Comparing methods with experiment: lattice constant a

half-Heusler GdNiBi: calculated: PBEsol 6.427 Å | experiment: 6.433 Å (polycrystal, powder X-ray diffraction)
Ti2GeC MAX phase (P63/mmc): calculated: HSE06 3.057 Å; PBEsol 3.053 Å; PBE0 3.051 Å | experiment: 3.078 Å (powder); 3.07 Å (MAX phase); 3.079 Å (powder)
Sr2FeO3F (P4/nmm): calculated: PBE 3.873 Å; PBE+U 3.909 Å | experiment: 3.854 Å (diffraction)
Mg3Pd (P63cm): calculated: r²SCAN 8.009 Å | experiment: 7.987 Å (293 K, diffraction)
SnP3 (R-3m): calculated: PBEsol 7.384 Å; PBE 7.46 Å; r²SCAN 7.396 Å | experiment: 7.366 Å (XRD); 7.367 Å (XRD)
stannite Zn2CuGaS4: calculated: r²SCAN 5.358 Å; PBEsol 5.324 Å | experiment: 5.363 Å (299 K, diffraction)
NiAs-type SnCu (P63/mmc): calculated: LDA 4.076 Å; r²SCAN 4.141 Å; PBEsol 4.119 Å | experiment: 4.198 Å (NiAs type, 298 K); 4.19 Å (NiAs type); 4.2 Å (NiAs type (B8))
NpN2 (Fm-3m): calculated: PBEsol 5.165 Å | experiment: 5.324 Å (298 K, diffraction)
RbAmCO5 (P63/mmc): calculated: PBEsol 5.085 Å | experiment: 5.12 Å
NaSr3IrO6 (R-3c): calculated: PBEsol 9.558 Å | experiment: 9.641 Å (K4CdCl6-type, single crystal, 300 K, hexagonal setting, single-crystal XRD); 9.636 Å (diffraction); 9.638 Å (K4CdCl6 type)
skutterudite SrOs4Sb12: calculated: PBE 9.447 Å | experiment: 9.322 Å (filled skutterudite); 9.331 Å (filled skutterudite)
HgAs2O6 (P-31m): calculated: PBE 4.956 Å; PBEsol 4.907 Å | experiment: 4.84 Å (PbSb2O6 type); 4.85 Å (293 K, diffraction)